First-principles data

IrPtSi2(100) slab (space group #31), 5.3 Å thick / PBE / vacuum work function: 4.93 eV
HfSeTe, Cl-for-Te substitution (Cl_Te) in a sheet, dopant: Cl, 8.33% / PBE (remark: doubtful) / vacuum work function: 4.62 eV
rocksalt ZrN(001) slab (space group #225), 13.8 Å thick / PBEsol / vacuum work function: 2.21 eV [experiment: ZrN (Fm-3m): work function 3.9 eV]
PtNiZn2(110) slab (space group #47), 8.6 Å thick / PBEsol / vacuum work function: 4.98 eV
HfTiC2(10-10) slab (space group #166), 5.5 Å thick / PBEsol / vacuum work function: 4.01 eV
HfZrSi2, (010)-cut slab, ~11 Å thick, indexed on the ordered crystal's axes, outermost Zr replaced by Ti / r²SCAN (remark: doubtful) / vacuum work function: 4.21 eV
NbSe2 (space group #194), atomically thin sheet, number of layers: 2 / PBE+D3(BJ) / vacuum work function: 5.55 eV [experiment: NbSe2 (P63/mmc): work function 5.9 eV]
TaMoSe4 (space group #8), atomically thin sheet, number of layers: 2 / PBEsol / vacuum work function: 5.50 eV